DFT results

Experimentally, VPt (P4/mmm) has a volume of 14.08 Å³/atom (diffraction).
Q: What does PET-OMAD-S (machine-learned potential) give for VPt (P4/mmm, #123)?
A: The average volume per atom is 13.8 Å3/atom.

Q: What does r²SCAN give for AuSe<sub>2</sub> (P6<sub>3</sub>/mmc, #194)?
A: The crystal density is 8.026 g cm⁻³, the average nearest-neighbor distance is 2.488 Å, the lattice constant a is 4.095 Å, the unit cell dimension c is 10.11 Å and the average of the 6 shortest interatomic distances from the Au site is 2.718 Å.

Q: What does HSE give for K2AuCuS2 (C2/m)?
A: The calculated E<sub>g</sub> is 2.31 eV.

Q: What does HSE06+D3(BJ) give for HfPtS<sub>3</sub>Se (Cm, #8)?
A: The calculated smallest valence-to-conduction band gap at the same k-point is 1.718 eV.

Q: What does DFT-LDA give for Ti2MnRu (Fm-3m)?
A: The net spin moment is 0.05 μB/atom.

Q: What does GGA-PBEsol give for Ruddlesden-Popper Ba2SnO4 (I4/mmm) (-0.8% biaxial strain in the (001) plane)?
A: The lowest ω<sub>opt</sub>(Γ) (< 0 if imaginary) is 89.25 cm^-1, the average high-frequency dielectric constant is 4.394, the isotropically averaged refractive index n(λ → ∞) is 2.096 and the birefringence (n<sub>e</sub> − n<sub>o</sub>) is 0.036.

Q: What does PET-OMat-S (machine-learned potential) give for Ca<sub>2</sub>YS<sub>3</sub> (P-3m1, #164)?
A: The enthalpy of formation is -2.10 eV/atom.

Q: What does GGA-PBEsol give for AlGa<sub>3</sub>S<sub>6</sub> (P1, #1)?
A: The lowest ω<sub>opt</sub>(Γ) (< 0 if imaginary) is 71.41 cm^-1.